{"compound": "CaFeP₂O₇", "space_group": "P-1, triclinic", "system": "neutral calcium on the iron site (CaFe), 44-atom supercell", "method": "hybrid DFT (HSE06)", "calculated occupied-unoccupied gap [eV]": 3.822, "net spin magnetization integrated over the cell [μ_B]": 12, "maximum local spin moment [μ_B]": 3.735}
{"compound": "Ta₅Nb(100)", "space_group": "P2/m, monoclinic", "system": "5.7 Å thick", "method": "DFT-PBE", "density of states within about 0.2 eV of the Fermi energy [states/eV per atom]": 1.122}
{"compound": "PbCdTe₂", "space_group": "R-3m, rhombohedral", "system": "neutral tellurium on the lead site (TePb), 28-atom supercell", "method": "DFT-PBEsol", "average outward movement of the atoms coordinating the defect site [Å]": -0.048, "largest atomic shift in the host crystal [Å]": 0.055}
{"compound": "ScTaFe2", "space_group": "Fm-3m", "system": "(110) surface, 8.6 Å film", "method": "DFT (r2SCAN)", "remark": "doubtful: it includes the strain energy of another functional's geometry", "γ_surf [J/m^2]": 2.54}
{"compound": "rhombohedral antimony selenide", "system": "neutral vacant selenium site (VSe) (3-fold site), 35-atom supercell", "method": "PBE+D3(BJ)", "average outward movement of the atoms coordinating the defect site [Å]": -0.136, "largest atomic shift in the host crystal [Å]": 0.158}
{"compound": "Na₂HgO₂", "space_group": "I4/mmm, tetragonal", "method": "DFT-PBE", "cell volume per atom [Å³/atom]": 16.2, "measured": "volume = 15.58 Å³/atom (diffraction)"}
{"compound": "ZrTiS4", "space_group": "P-3m1", "system": "neutral S interstitial, 24-atom cell", "method": "rVV10", "remark": "doubtful", "net spin magnetization integrated over the cell [μ_B]": 0.247, "maximum local spin moment [μ_B]": 0.034}
{"compound": "SnSSe", "system": "neutral Se vacancy in a sheet, 36-atom cell", "method": "DFT-PBEsol", "electron work function [eV]": 4.98}